Computed values

| Compound | Symmetry | Case | Theory | Remark | Result | expt. |
|---|---|---|---|---|---|---|
| Sr2SnPbSi | Pm | -1.2% biaxial strain in the (010) plane | r2SCAN | - | lattice constant a 4.124 Å; b 4.779 Å; c-axis lattice parameter 8.054 Å; theoretical density 5.723 g/cm³; average nearest-neighbour interatomic distance 2.951 Å; distance from lead to the closest atom in its first coordination shell 2.678 Å | - |
| AlBN2 | P-4m2 | - | r2SCAN | - | lattice constant a 2.801 Å; c-axis lattice parameter 4.112 Å; theoretical density 3.386 g/cm³; average nearest-neighbour interatomic distance 1.695 Å; distance from aluminum to the closest atom in its first coordination shell 1.835 Å; longest Al–X distance (X = first-shell neighbor) 1.835 Å | - |
| ZrSnO4 | I-4m2, No. 119 | +0.8% biaxial strain in the (001) plane | r2SCAN | - | lattice constant a 4.005 Å; c-axis lattice parameter 10.63 Å; theoretical density 5.333 g/cm³; average nearest-neighbour interatomic distance 2.071 Å; distance from zirconium to the closest atom in its first coordination shell 2.080 Å; longest Zr–X distance (X = first-shell neighbor) 2.165 Å | - |
| MgCdSSe | Pmm2, No. 25 | - | r2SCAN | - | lattice constant a 4.173 Å; b 4.193 Å; c-axis lattice parameter 5.868 Å; theoretical density 4.007 g/cm³; average nearest-neighbour interatomic distance 2.512 Å | - |
| HfSnO4 | Cmmm, No. 65 | +0.5% biaxial strain in the (001) plane | r2SCAN | - | lattice constant a 6.803 Å; b 6.853 Å; c-axis lattice parameter 3.187 Å; theoretical density 8.073 g/cm³; average nearest-neighbour interatomic distance 2.075 Å; distance from oxygen to the closest atom in its first coordination shell 2.072 Å | - |
| Ag2CdZrS4 | I-42m, No. 121 | - | HSE06 | - | lattice constant a 5.828 Å; c-axis lattice parameter 11.74 Å; theoretical density 4.562 g/cm³; average nearest-neighbour interatomic distance 2.476 Å; distance from sulfur to the closest atom in its first coordination shell 2.420 Å; longest S–X distance (X = first-shell neighbor) 2.572 Å | - |
| Fe4Al3 | I4/mmm, No. 139 | - | r2SCAN | - | lattice constant a 3.029 Å; c-axis lattice parameter 19.41 Å; theoretical density 5.675 g/cm³; average nearest-neighbour interatomic distance 2.504 Å | - |
| β-V2O5 | - | -1.2% uniaxial strain along [100] | r2SCAN+D3(BJ) | - | lattice constant a 6.192 Å; b 3.544 Å; c-axis lattice parameter 7.108 Å; theoretical density 3.873 g/cm³; average nearest-neighbour interatomic distance 1.688 Å; distance from oxygen to the closest atom in its first coordination shell 1.559 Å | V2O5 (beta, monoclinic high-pressure polymorph, P21/m): a = 7.114 Å (powder, crystal structure data from earlier work, on the paper's own axes); unstrained V2O5 (orthorhombic, Pmmn): density = 3.35 g/cm³ (theoretical density) |
| F | C2/m, No. 12 | at 3 GPa | r2SCAN+D3(BJ) | doubtful | lattice constant a 4.894 Å; b 2.861 Å; c-axis lattice parameter 3.668 Å; theoretical density 2.712 g/cm³; average nearest-neighbour interatomic distance 1.397 Å; distance from fluorine to the closest atom in its first coordination shell 1.397 Å | F2 (solid) at ambient pressure: density = 1.9 g/cm³ |
| Ga2AlBSb4 | P3m1, No. 156 | -1% biaxial strain in the (0001) plane | r2SCAN | - | lattice constant a 4.132 Å; c-axis lattice parameter 13.98 Å; theoretical density 5.336 g/cm³; average nearest-neighbour interatomic distance 2.506 Å; distance from gallium to the closest atom in its first coordination shell 2.583 Å; longest Ga–X distance (X = first-shell neighbor) 2.652 Å | - |
| CdZn3Se3Te | R3m | - | HSE06 | - | lattice constant a 8.388 Å; c-axis lattice parameter 10.23 Å; theoretical density 5.377 g/cm³; average nearest-neighbour interatomic distance 2.531 Å | - |
| MgZnCd5Te7 | Cm, No. 8 | - | HSE06 | - | lattice constant a 32.78 Å; b 4.588 Å; c-axis lattice parameter 6.483 Å; theoretical density 5.367 g/cm³; average nearest-neighbour interatomic distance 2.778 Å; β (conventional cell) 101.4 ° | - |
| AuCuGa2O4 | P-6m2, No. 187 | at 4 GPa | HSE06 | - | lattice constant a 2.970 Å; c-axis lattice parameter 11.79 Å; theoretical density 8.555 g/cm³; average nearest-neighbour interatomic distance 1.938 Å; distance from oxygen to the closest atom in its first coordination shell 1.842 Å; longest O–X distance (X = first-shell neighbor) 2.068 Å | - |
| Ba3Au2Cd2As4 | P-3m1 | - | PBEsol | - | lattice constant a 4.513 Å; c-axis lattice parameter 16.57 Å; theoretical density 7.558 g/cm³; average nearest-neighbour interatomic distance 2.849 Å | - |
| SiC | Cmmm, No. 65 | at 2 GPa | r2SCAN+D3(BJ) | - | lattice constant a 3.742 Å; b 9.609 Å; c-axis lattice parameter 3.129 Å; theoretical density 2.367 g/cm³; average nearest-neighbour interatomic distance 1.616 Å; distance from carbon to the closest atom in its first coordination shell 1.368 Å | SiC (moissanite (hexagonal), P63mc) at ambient pressure: density = 3.2 g/cm³ |
| Y4P3Sb | Cmmm, No. 65 | - | PBEsol | - | lattice constant a 8.135 Å; b 11.47 Å; c-axis lattice parameter 4.039 Å; theoretical density 5.024 g/cm³; average nearest-neighbour interatomic distance 2.823 Å | - |
| AgAuS | P2_1/m, No. 11 | -2% biaxial strain in the (100) plane | r2SCAN+D3(BJ) | - | lattice constant a 4.120 Å; b 5.838 Å; c-axis lattice parameter 5.631 Å; theoretical density 8.626 g/cm³; average nearest-neighbour interatomic distance 2.400 Å; distance from silver to the closest atom in its first coordination shell 2.505 Å | unstrained AgAuS (petrovskaite): density = 9.44 g/cm³ (X-ray density) |
| K2SeS | P63mc | - | r2SCAN | - | lattice constant a 5.161 Å; c-axis lattice parameter 11.12 Å; theoretical density 2.450 g/cm³; average nearest-neighbour interatomic distance 2.778 Å; distance from sulfur to the closest atom in its first coordination shell 2.291 Å; longest S–X distance (X = first-shell neighbor) 2.291 Å | - |
| Mg2IrCu3 | R-3m | - | r2SCAN | - | lattice constant a 4.821 Å; c-axis lattice parameter 12.93 Å; theoretical density 8.259 g/cm³; average nearest-neighbour interatomic distance 2.575 Å | - |
| HfCoNiIn | I-4m2, No. 119 | - | r2SCAN | - | lattice constant a 4.424 Å; c-axis lattice parameter 6.261 Å; theoretical density 11.13 g/cm³; average nearest-neighbour interatomic distance 2.710 Å; mean bond length at the In site for 8-fold coordination 2.710 Å | - |
| KMnTe2 | I-4m2, No. 119 | - | PBEsol | - | lattice constant a 4.302 Å; c-axis lattice parameter 13.53 Å; theoretical density 4.633 g/cm³; average nearest-neighbour interatomic distance 2.844 Å | - |
| LaAsO4 | I41/a | - | r2SCAN | - | lattice constant a 5.190 Å; c-axis lattice parameter 11.88 Å; theoretical density 5.767 g/cm³; average nearest-neighbour interatomic distance 1.831 Å | a = 5.169 Å (X-ray diffraction) |
| BaMgAuAg | R3m, No. 160 | - | r2SCAN | - | lattice constant a 4.770 Å; c-axis lattice parameter 16.88 Å; theoretical density 6.987 g/cm³; average nearest-neighbour interatomic distance 2.940 Å | - |
| T2-MgAl2C2 | P-3m1 | - | r2SCAN | - | lattice constant a 3.369 Å; c-axis lattice parameter 5.773 Å; theoretical density 2.993 g/cm³; average nearest-neighbour interatomic distance 2.099 Å | a = 3.377 Å |